DFT results

## FeTe (I4/m)
hybrid DFT (HSE06) results
largest on-site spin moment: 3.381 μB
experiment: FeTe (P4/nmm): ordered moment = 2.3 μB (for Fe, approximate)

## Cd₆S₂SeTe₃ (#156), +1% axial strain in the [0001] direction
hybrid DFT (HSE06) results
lattice constant a: 4.416 angstrom
unit-cell edge length c: 22.00 angstrom
mass density: 5.364 g/cm³
mean nearest-neighbour distance: 2.658 angstrom
smallest first-neighbour distance of selenium: 2.666 angstrom
distance from selenium to the furthest atom in its first coordination sphere: 2.690 angstrom

## La₂MnZnAs₂S₂ (#115)
DFT (LDA) results
largest on-site spin moment: 3.480 μB

## TiSeS₄ (#10), biaxial ε∥ = -2.4%, (100) plane
r²SCAN+D3(BJ) results
median of the energy distribution of optical transitions: 2.512 eV
strain energy per atom: 13.75 meV/atom
mean biaxial stress (tension positive): -4.546 GPa

## magnesium molybdenum oxide Mg₂MoO₅ (#63)
DFT (PBEsol) results
atomic volume: 12 A^3/atom

## CoNi₃SiGe (#156), P = 9 GPa
MS2 results
DOS within ~0.2 eV of EF: 0.538 states/eV per atom

## CaCd₂AsSb (#156)
PET-OMat-S (machine-learned potential) results
atomic volume: 27 A^3/atom

## SnSe (tin selenide) (#11)
r²SCAN+rVV10 results
reciprocal of the direction-averaged inverse hole effective mass: 0.131 m₀
experiment: SnSe (orthorhombic, Pnma): hole mass = 0.15 m_e (density-of-states)

## zirconium indium germanide Zr₂InGe (#123), cell parameters taken from Ti₂InGe
DFT (PBEsol) results
mean nearest-neighbour distance: 2.790 angstrom
average Zr-site bond length (12 nearest neighbors): 2.879 angstrom

## magnesium lead chloride Mg₂PbCl₆ (#162)
hybrid DFT (HSE06) results
effective mass of electrons: 0.85 m₀

## Ca2Ir3As4 (P4mm), -0.75% uniaxial strain along [001]
PET-MAD-S 1.6 (machine-learned potential) results
atomic volume: 19 A^3/atom

## S2As2O9 (P21/c), at 1.5 GPa
HSE06+D3(BJ) results
atomic volume: 13 A^3/atom
experiment: S2As2O9 (P21/c) at ambient pressure: volume = 14.13 Å³/atom (diffraction)

## NdIr2Cd (Pmma), on the lattice of NdCo2Cd
DFT (PBEsol) results
mean nearest-neighbour distance: 2.614 angstrom
first-shell ⟨d⟩ at the Ir site: 2.719 angstrom

## BaP₂O₄H₄ (#68), +1% [001] uniaxial strain, lateral dimensions fixed
DFT (LDA) results
calculated Eg: 4.6 eV

## Mn2Fe3Ni2 (I4mm), -3% biaxial strain in the (110) plane
DFT (PBEsol) results
remark: doubtful: the average over energy may be far from the value at the Fermi level itself, and can even change the other way
DOS within ~0.2 eV of EF: 1.136 states/eV per atom

## C₄H₆N₂Se₂Ge (#59)
r²SCAN+D3(BJ) results
remark: doubtful
reciprocal of the direction-averaged inverse hole effective mass: 1.550 m₀

## Nb₃W intermetallic (#71)
DFT (PBEsol) results
incompressibility: 211 GPa

## LaCoAl6 (P4/mmm)
DFT (r2SCAN) results
E_f: -0.4 eV per atom

## magnesium lithium aluminum telluride Mg₂LiAlTe₄ (#121)
SevenNet-0 (machine-learned potential) results
lowest q = 0 optical phonon frequency ν_opt (minus sign if imaginary): 54.99 cm-1

## cobalt gallium carbide Co₅GaC₂ (#71), (001) biaxial strain, ε∥ = +1%, ε⊥ = 0
hybrid DFT (HSE06) results
calculated Eg: 0.0 eV

## ZrS (zirconium monosulfide) (#189)
DFT (PBEsol) results
calculated Eg: 0.0 eV
experiment: ZrS (NaCl type, Fm-3m): band gap = 0 eV (a metal, no gap)

## AuIn intermetallic (#123)
DFT (PBEsol) results
lattice constant a: 3.260 angstrom
unit-cell edge length c: 3.749 angstrom
mass density: 13.00 g/cm³
mean nearest-neighbour distance: 2.971 angstrom

## BaMgCo5P2 (P4/mmm)
DFT (PBEsol) results
remark: doubtful
unit-cell edge length c: 8.967 angstrom

## ordered CdSe₀.₂Te₀.₈ (#82)
DFT (PBEsol) results
effective mass of electrons: 0.05 m₀

## titanium tin platinum telluride TiSnPtTe₆ (#8)
DFT (r2SCAN) results
E_f: -0.4 eV per atom

## TiCo5 (F-43m), +1.5% biaxial strain in the (001) plane
EAM (force field) results
strain energy per atom: 3.489 meV/atom
mean biaxial stress (tension positive): 2.925 GPa

## ruthenium aluminum silicide Ru₆Al₅Si (#65)
DFT (PBEsol) results
DOS within ~0.4 eV of EF: 0.659 states/eV per atom

## TiTaNiGa₅ intermetallic (#123), cell parameters taken from TiTaNiAl₅
vdW-DF results
DOS within ~0.2 eV of EF: 0.788 states/eV per atom
degree of spin polarisation around EF: -3.20 %
largest on-site spin moment: 0.265 μB

## Ga₄BPAs₄ (#44)
LAK results
calculated lowest direct bandgap: 0.761 eV

## MnPtCo4 (Cmmm)
mBEEF results
magnetic moment: 1.9 μB/atom

## CrMnPt₆ intermetallic (#123), biaxial ε∥ = +2%, (110) plane
DFT (PBEsol) results
atomic volume: 15 A^3/atom

## rubidium magnesium silver telluride RbMgAgTe₂ (#67)
PET-MAD-S 1.6 (machine-learned potential) results
atomic volume: 35 A^3/atom